* demicheleite-(Br) (BiSBr), geometry optimized at the r²SCAN+rVV10 level: evGW0 calculated smallest direct band-gap energy Eg,dir 3.13 eV; vs experimental value: BiSBr (Pnma): smallest direct gap 2.03 eV (film, photothermal deflection spectroscopy)
* KEuPSe4 in P21/m, monoclinic: r2SCAN μ_spin(Eu) 6.83 Bohr magnetons
* ScAlO3 perovskite in Pnma, orthorhombic: BEEF-vdW bulk modulus 202 GPa; vs experimental value: bulk modulus 218 GPa (orthorhombic perovskite, 298 K)
* ZnB12O14(OH)10 in P21/c: HSE06+D3 formation enthalpy -2.04 eV per atom
* Eu3Sb4S9 in Pnma, orthorhombic: HSEsol formation enthalpy -1.09 eV per atom
* Co2MnGe in Fm-3m: revPBE+D3 magnetic moment 1.25 μ_B/atom; vs experimental value: saturation moment per atom 1.27 μB (low temperature compared to Tc, SQUID magnetometry)
* CdCl2 in R-3m: PBE+D3 highest Γ phonon frequency (with NAC) 228 cm^-1
* hexagonal CdSe, geometry optimized at the r²SCAN+rVV10 level: r²SCAN+rVV10 with independent particles and G0W0's gap electronic contribution to the dielectric constant 5.87; vs experimental value: electronic permittivity 6.2
* weissbergite (TlSbS2): vdW-DF3-opt2 calculated band gap 1.08 eV; vs experimental value: band gap 1.67 eV (direct)
* CeRu2Si2 in I4/mmm, tetragonal: HSEsol bulk modulus 141 GPa
* CsCl-type TiOs: PBE average volume per atom 14.8 Å^3/atom; vs experimental value: volume 14.61 Å³/atom (diffraction)
* TiS3 in P21/m, monoclinic: optB86b-vdW (remark: without LO-TO splitting) ω_max(Γ) 533 cm^-1; vs experimental value: highest zone-centre phonon 559 cm⁻¹ (type B, Ag diatomic stretching mode, Raman scattering)
* chalcopyrite CuGaSe2 in I-42d, tetragonal: PBEsol average volume per atom 21.5 Å^3/atom; vs experimental value: volume 21.76 Å³/atom (293 K, diffraction)
* KInS2 in C2/c, monoclinic: r²SCANh average volume per atom 28.3 Å^3/atom; vs experimental value: volume 27.91 Å³/atom (diffraction)
* Cr2O3 in R-3c: optB86b-vdW lattice constant a 4.898 Å, c-axis lattice parameter 13.753 Å; vs experimental value: a = 4.961 Å (corundum, 298 K)
* EuWO4 in I41/a, tetragonal: PBEsol average volume per atom 13.7 Å^3/atom
* β-PbO2 in P42/mnm, tetragonal: vdW-DF3-opt2 formation enthalpy -0.94 eV per atom; vs experimental value: formation enthalpy -277.4 kJ/mol (plattnerite, 298.15 K)
* TlPbI3 in Cmcm, orthorhombic: r²SCANh lattice constant a 4.663 Å, cell length b 15.263 Å, c-axis lattice parameter 11.875 Å; vs experimental value: a = 4.625, b = 14.885, c = 11.857 Å (diffraction, on the paper's own axes)
* EuGa2Se4 in Fddd, orthorhombic: revPBE+D3 μ_spin(Eu) 6.83 Bohr magnetons
* rock-salt NaBr in Fm-3m, cubic: r2SCAN formation enthalpy -1.81 eV per atom; vs experimental value: formation enthalpy -1.87 eV/atom (cubic, 298 K)
* L12 FeNi3 in Pm-3m: BLYP G (polycrystalline average) 76.9 GPa, Young's modulus (isotropic average) 200 GPa, ν_iso 0.303, elastic stiffness constant C11 239 GPa, elastic stiffness constant C12 135 GPa, elastic stiffness constant C13 135 GPa; vs experimental value: C11 246 GPa (298 K), C12 148 GPa (298 K)
* NaH3Se2O6 in P21/c, monoclinic: r²SCAN+D4 formation enthalpy -1.10 eV per atom; vs experimental value: formation enthalpy -1316.6 kJ/mol (single crystal, 298.15 K, solution/reaction calorimetry)
* gamma-CsPbI3 in Pnma: LDA lattice constant a 8.943 Å, cell length b 12.207 Å, c-axis lattice parameter 7.933 Å; vs experimental value: a = 10.455, b = 4.801, c = 17.773 Å (powder X-ray diffraction, on the paper's own axes)
* B2 LaMg in Pm-3m: vdW-DF3-opt2 lattice constant a 3.928 Å; vs experimental value: a = 3.96 Å (diffraction)
* rock-salt VO in Fm-3m, cubic: AM05 average volume per atom 9.1 Å^3/atom; vs experimental value: volume 8.57 Å³/atom (diffraction)
* K2AgVS4 in Fddd, orthorhombic: HSE06 calculated band gap 2.37 eV
* GaMo4S8 in F-43m, cubic: r²SCAN+D3 μ_spin(Mo) 0.18 Bohr magnetons
* InI in Cmcm, orthorhombic: BEEF-vdW formation enthalpy -0.56 eV per atom; vs experimental value: formation enthalpy -116.3 kJ/mol, or -0.6027 eV/atom (298 K)
* rock-salt RbF: BEEF-vdW lattice constant a 5.830 Å; vs experimental value: a = 5.652 Å (fcc, 298 K)
* xenotime YPO4 in I41/amd: HSE06 lattice constant a 6.910 Å, c-axis lattice parameter 6.006 Å; vs experimental value: a = 6.878, c = 6.036 Å (xenotime)
* rhombohedral Sb in R-3m, rhombohedral: vdW-DF2 longitudinal wave velocity vl 2.58 km s⁻¹, transverse elastic wave velocity 1.45 km s⁻¹, Debye temperature 131 K; vs experimental value: longitudinal speed of sound 3140 m/s, or 3.14 km/s (α-As type), transverse speed of sound 1800 m/s (α-As type), Debye temperature 200 K (calorimetric, heat capacity Debye fit)
* orthorhombic perovskite LaScO3: PBEsol formation enthalpy -3.61 eV per atom